crystal, space group, case, functional, remark, result, experiment
Ba2InPO6, Fm-3m, -, HSE06, -, calculated band gap 2.3 eV, -
Au2GeO3, Cc, -, PBEsol, -, CBM effective mass 0.71 mₑ, -
γ-TiCu, P4/nmm, -, HISS, -, average volume per atom 14 Å³ per atom, volume = 14.22 Å³/atom (diffraction)
PbCdSn2Se4, #10, -1.5% strain applied along the [100] axis, PET-MAD-S 1.6 (machine-learned potential), without LO-TO splitting, highest phonon wavenumber at q = 0 (without LO–TO splitting) 149 cm⁻¹, -
La2MgZnN, #123, pressure: 4.5 GPa, rMS-RPBEl, -, DOS within ~0.2 eV of EF 0.690 states/eV per atom, -
Ti3Cd2, #166, in the Ti3Al2 lattice, r2SCAN, -, magnetization M 0.5 Bohr magnetons per atom, -
CdHg2ZnSTe3, Amm2, -, HISS, -, average volume per atom 31 Å³ per atom, -
MgGa4, #87, -, PBEsol, -, lowest q = 0 optical phonon frequency ν_opt (minus sign if imaginary) 80.43 cm⁻¹; ρph(300 K) in the ab plane 13.77 μΩ-cm; 300 K lattice-scattering resistivity along c 12.32 μΩ-cm; electron-phonon coupling parameter 1.172; electronic MFP λe (T = 300 K) 5.728 nm, -